Calculated properties

crystal; space group; case; theory; remark; highest phonon wavenumber at q = 0 (without LO–TO splitting) [cm-1]; observed
Ir-Cu-Al compound IrCuAl; P3m1; -; PET-OMat-S (machine-learned potential); without LO-TO splitting; 350; -
B3NPAs; P3m1; -; GGA-PBE; without LO-TO splitting; 968; -
indium scandium aluminum nitride InSc2AlN4; P2/m; -; PET-OMAD-S (machine-learned potential); without LO-TO splitting; 671; -
TlI (thallium iodide); -; 2D form; GGA-PBE; without LO-TO splitting; 82; -
lithium copper chloride LiCuCl2; R-3m; -; GGA-PBE; without LO-TO splitting; 258; -
TaWMo2Si8; I-4m2; -; PET-OMAD-S (machine-learned potential); without LO-TO splitting; 409; -
Co-Cu compound CoCu3; Cmmm; -; MEAM (force field); without LO-TO splitting; 232; -
Ga5PSb4; I-4; -; PET-MAD-S 1.6 (machine-learned potential); without LO-TO splitting; 323; -
ZrSi5N8; F-43m; -; GGA-PBEsol; without LO-TO splitting; 1051; -
Mg2TiSiO6; R3; -; GGA-PBEsol; without LO-TO splitting; 719; -
silver copper chloride AgCuCl2; P3m1; -; GFN1-xTB (tight binding); without LO-TO splitting; 261; -
Sn2Ge3Si3; P3m1; at p = 2 GPa; PET-OMAD-S (machine-learned potential); without LO-TO splitting; 448; -
WO3 (tungsten trioxide); Ama2; same cell size and shape as CrO3; PBE+D3(BJ); without LO-TO splitting; 1021; -
TiO2; P3221; -; LDA; without LO-TO splitting; 998; TiO2 (rutile, P42/mnm): highest zone-centre phonon = 826 cm⁻¹ (Raman)
wurtzite cadmium oxide; -; +2% biaxial strain parallel to (11-20); PET-OMat-S (machine-learned potential); without LO-TO splitting; 419; unstrained CdO (rocksalt, Fm-3m): highest zone-centre phonon = 262 cm⁻¹ (infrared measurements)
YBi2O4Cl; P4/mmm; +2.25% [001] uniaxial strain; GGA-PBE; without LO-TO splitting; 519; -
SiGe; P3m1; +2.4% uniaxial strain along [11-20]; GFN1-xTB (tight binding); without LO-TO splitting; 426; Si0.5Ge0.5 (diamond-type random alloy, Fd-3m): highest zone-centre phonon = 490 cm⁻¹ (film, 300 K, Raman scattering)
MnCoSe; F-43m; -; LDA; without LO-TO splitting; 269; -
La3HgN; Pm-3m; at 1 GPa; PBE+D3; without LO-TO splitting; 320; -
Th2BiN2; I4/mmm; at 4 GPa; r²SCAN; without LO-TO splitting; 566; -
barium magnesium phosphide BaMg2P2; P-3m1; -1.2% biaxial strain parallel to (10-10); GGA-PBE; without LO-TO splitting; 307; -
WNi2; I4/mmm; -; PET-OMat-S (machine-learned potential); without LO-TO splitting; 261; -
TiN (titanium nitride); -; -; PET-MAD-S 1.6 (machine-learned potential); without LO-TO splitting; 535; -
Ge3Si3N8; R3; -; PET-OMat-S (machine-learned potential); without LO-TO splitting; 880; -
CuAu-ordered copper indium diselenide; -; -; WC; without LO-TO splitting; 208; CuInSe2 (I-42d): highest zone-centre phonon = 212 cm⁻¹ (unpolarised far-infrared reflectivity)
lead zinc telluride PbZnTe2; P3m1; -; PET-OMat-S (machine-learned potential); without LO-TO splitting; 169; -
SnGeTe2; R-3m; +3.6% biaxial strain parallel to (0001); MACE-MPA-0 (machine-learned potential); without LO-TO splitting; 130; -
rock-salt lithium iodide; -; -; GGA-PBEsol; without LO-TO splitting; 161; LiI (Fm-3m): highest zone-centre phonon = 144 cm⁻¹ (film, far-infrared transmission)
barium tungsten selenide Ba3WSe6; Fm-3m; -; PET-MAD-S 1.6 (machine-learned potential); without LO-TO splitting; 276; -
Sb2Se2Te; R-3m; -; MACE-MPA-0+D3(BJ) (machine-learned potential); without LO-TO splitting; 199; -
tetragonal cesium superoxide; -; -; PET-OMAD-S (machine-learned potential); without LO-TO splitting; 1187; highest zone-centre phonon = 1137 cm⁻¹ (300 K, Raman)
lutetium iron aluminum oxide Lu2FeAlO6; I4/m; -; SevenNet-0 (machine-learned potential); "not the ground state; without LO-TO splitting"; 788; -